formula  space group  case  method  remark  result  lab value
AlN  #187  -  PBEsol  doubtful: the gap is so narrow that the bands may be crossed or inverted  calculated energy band gap 0.05 eV  AlN (wurtzite, P63mc): band gap 6.2 eV (300 K, direct)
HgPbTe₂  #166  -  PBE  -  atomic volume 32.0 Å³ per atom  -
AuHf₃Zn₂  #164  ε_[0001] = +2%, uniaxial  PBEsol  -  calculated energy band gap 0.00 eV  -
HfIN  -  2D slab  SCAN  -  ionization energy 5.26 eV  -
MoS₄Sn  #187  -  rev-vdW-DF2  -  atomic volume 20.3 Å³ per atom  -
α-MoNa₂O₄  -  -  PBE  -  unit cell dimension a 9.217 Å; theoretical density 3.494 g/cc; mean nearest-neighbour (NN) spacing 1.971 Å; minimum first-shell coordination distance d_min of Na 2.430 Å; longest center-to-vertex distance in the Na coordination polyhedron 2.430 Å  a = 9.108 Å (298 K), density 3.6 g/cm³ (cubic, H1_1 type)
CoIrMo₂  #156  -  MACE-MPA-0 (machine-learned potential)  -  formation energy per atom 0.10 eV/atom  -
monoclinic BaBiO₃  #12  -  PBE+D4  -  N(E) within ~0.2 eV of EF 0.044 states/eV per atom  -
AsGaMo  #107  (110) biaxial strain, ε = -1.6%  r2SCAN  -  N(E) within ~0.2 eV of EF 0.150 states/eV per atom; average Fermi velocity 3.665 10⁵ m/s  -
SiGe  P3m1  -  LDA  -  calculated energy band gap 0.37 eV  Si0.5Ge0.5 (alloy, amorphous): optical gap 1.43 eV (film, hydrogenated a-Si,Ge:H, about 50 at.% Ge, magnetron sputtered, Tauc plot)
HfO₆SnSr₂  #83  -  SevenNet-l3i5 (machine-learned potential)  -  min. optical phonon freq. at Γ (imag. as negative) 50.56 1/cm  -
CaGe₂  #186  (0001) biaxial strain, ε = +1%  PBEsol  -  atomic volume 23.4 Å³ per atom  -
Ge₃Sn₅  #8  ε_[010] = +2%, uniaxial  r2SCAN  -  unit cell dimension a 16.24 Å; length of lattice vector b 4.491 Å; unit-cell parameter c 7.580 Å; theoretical density 5.484 g/cc; mean nearest-neighbour (NN) spacing 2.644 Å; minimum first-shell coordination distance d_min of Sn 2.648 Å  -
Cl₆CsRbS  #131  -  PBEsol  -  average electron effective mass 0.59 m_e  -
AsIn₂P  #160  (0001) biaxial strain, ε = -3%  PBEsol  -  atomic volume 25.7 Å³ per atom  -
CuSn₄  #68  (010) biaxial strain, ε = -3%  r2SCAN  doubtful  N(E) within ~0.2 eV of EF 0.439 states/eV per atom; strain-induced change in total energy 6.788 meV/atom; average in-plane stress (σxx + σyy)/2 (tensile > 0) -2.873 GPa  -